DFT results

[PET-OMat-S (machine-learned potential)] Pd3Au3Sn2 in Amm2: volume = 17.9 Å³ per atom
[PBE0@PBE] ZrSnS2Se2 in C2: calculated band gap = 2.75 eV
[DFT (PBEsol)] Pt2NiCu3 in Cm, (001)-plane biaxial strain: -1%: volume = 12.4 Å³ per atom
[DFT (r2SCAN)] Ga3AlB2N6 in Cm, under an applied pressure of 12 GPa: hole mass (harmonic mean over directions) = 0.717 m_e
[DFT (LDA)] BiSbTe3, sheet (remark: without LO-TO splitting): top optical phonon = 176 cm⁻¹
[hybrid DFT (HSE06)] InGaZnO4 in R3m, (0001)-plane biaxial strain: +2.4%: calculated smallest direct gap = 2.743 eV [lab value: unstrained InGaZnO4 (R-3m): band gap = 3.27 eV (powder, optical gap)]
[SevenNet-l3i5 (machine-learned potential)] FeCo2Pt in Cm: lowest optical phonon at the zone centre (negative if imaginary) = 38.60 cm⁻¹
[DFT (PBEsol)] cubic BaZrO3 in Pm-3m: mean electron mass = 0.48 electron masses
[DFT (PBEsol)] HFeO2 in P-1: hole mass (harmonic mean over directions) = 1.044 m_e, largest spin moment on one atom = 3.625 μB [lab value: HFeO2 (Pnma): ordered moment = 4.45 μB (for Fe, at 15 K, by neutron diffraction, on a powder)]
[DFT (PBEsol)] Zr3SiO8 in P2/m, with the lattice vectors of Sn3SiO8: hole mass (harmonic mean over directions) = 2.035 m_e
[MACE-MPA-0 (machine-learned potential)] TiO2 in Fd-3m, under an applied pressure of 4.5 GPa: volume = 23.6 Å³ per atom [lab value: TiO2 (P42/mnm) at ambient pressure: volume = 10.41 Å³/atom (diffraction)]
[MACE-MPA-0 (machine-learned potential)] TaWCo3Cu in R3m: elastic constant C44 = 73.23 GPa
[vdW-DF2] Mn2NiCd in P4/mmm: density of states within about 0.2 eV of the Fermi level = 0.770 states/eV per atom, mean Fermi velocity = 3.542 10⁵ m/s, spin polarisation near the Fermi level = -52.38 %, largest spin moment on one atom = 3.614 μB
[DFT (r2SCAN)] AgZn2GaS4 in Pmn2_1: hole mass (harmonic mean over directions) = 0.549 m_e
[DFT (LDA)] MnAl2B6 in R-3m: net moment = 0.11 μB per atom
[DFT (LDA)] Mg2AuAg in Fm-3m, (111)-plane biaxial strain: -3%: volume = 16.0 Å³ per atom
[PBE0@PBE] ZnPb3O4 in P4mm: calculated band gap = 3.10 eV
[DFT (PBE)] Ge5C3 in Amm2: volume = 15.3 Å³ per atom
[DFT (r2SCAN)] Pb2TiSnO6 in Pmm2, uniaxial strain ∥ [100]: -0.5%: mean electron mass = 0.65 electron masses
[MACE-MPA-0 (machine-learned potential)] MgIn2GeO6 in P-6m2: volume = 12.3 Å³ per atom
[DFT (PBE)] Hf2TiMoSi4 in Pmmm: lattice constant a = 3.701 Å, lattice constant b = 4.595 Å, lattice constant c = 7.546 Å, density = 7.934 g/cm³, mean distance to the nearest neighbour = 2.607 Å, shortest distance from Si to its first shell of neighbours = 2.560 Å
[DFT (r2SCAN)] GaAl2As3 in P3m1, (0001)-plane biaxial strain: +0.5%: lattice constant a = 4.033 Å, lattice constant c = 9.803 Å, density = 4.189 g/cm³, mean distance to the nearest neighbour = 2.459 Å, shortest distance from As to its first shell of neighbours = 2.457 Å, longest distance from As to its first shell of neighbours = 2.468 Å
[optB86b-vdW] Al2Pt in I4/mcm: energy of formation = -0.69 eV per atom [lab value: Al2Pt (Fm-3m): formation enthalpy = -252 kJ/mol (quoted from the de Boer and Pretorius compilations)]
[DFT (r2SCAN)] AlBNP in P3m1: volume = 11.4 Å³ per atom
[DFT (PBE)] Sc3Mn2Sn7 in Cmmm: largest spin moment on one atom = 2.350 μB
[DFT (PBE)] ZnSiO3 in R32, uniaxial strain ∥ [0001]: +2.4%: calculated smallest direct gap = 3.157 eV
[DFT (LDA)] Sn4PtTe10 in P-3m1, at 6 GPa: density of states within about 0.4 eV of the Fermi level = 0.502 states/eV per atom
[DFT (PBEsol)] TaGe2 in P6222, +0.5% uniaxial strain along [0001]: volume = 15.9 Å³ per atom [lab value: unstrained TaGe2 (P6222): volume = 15.79 Å³/atom (diffraction)]
[MACE-MPA-0 (machine-learned potential)] PtS in P4_2/mmc, (100)-plane biaxial strain: +1.5%: lowest optical phonon at the zone centre (negative if imaginary) = 89.11 cm⁻¹
[DFT (PBEsol)] NiPt6Ga in P4/mmm: net moment = 0.00 μB per atom
[r2SCAN+rVV10] CuZnO2 in Cm, at 12 GPa: density of states within about 0.2 eV of the Fermi level = 0.672 states/eV per atom
[DFT (PBEsol)] InGaAl2S5O in P1, (001)-plane biaxial strain: -3%: longest distance from In to its first shell of neighbours = 2.607 Å, strain normal to the (001) plane = 2.102 %